PBEsol predicts that LiVF5 (space group C2/c) (spins ferromagnetic) has a magnetic moment of 0.14 μB/atom.
LDA (VWN) gives EuCo2Si2 (space group I4/mmm) (-1% biaxial strain in the (001) plane) a magnetic moment of 1.36 μB/atom.
PBE predicts that Sr2TiRuO6 (space group I4/m) has a magnetic moment of 0.20 μB/atom.
PBE gives Sc$_{2}$Co$_{3}$Si (scandium cobalt silicide) (space group #194) a magnetic moment of 0.00 μB/atom.
Experimentally, FePd (alloy, Fm-3m) has a saturation moment per atom of 1.685 μB (magnetic induction). PBEsol gives L10 FePd a magnetic moment of 1.62 μB/atom.
RPBE gives the Fe-Ni compound Fe$_{7}$Ni (space group #229) a magnetic moment of 2.33 μB/atom.
PBEsol gives spinel ZnCr$_{2}$O$_{4}$ (spins ferromagnetic) a magnetic moment of 0.86 μB/atom.
PW91 predicts that Mn3ZnN (space group Pm-3m) has a magnetic moment of 0.76 μB/atom.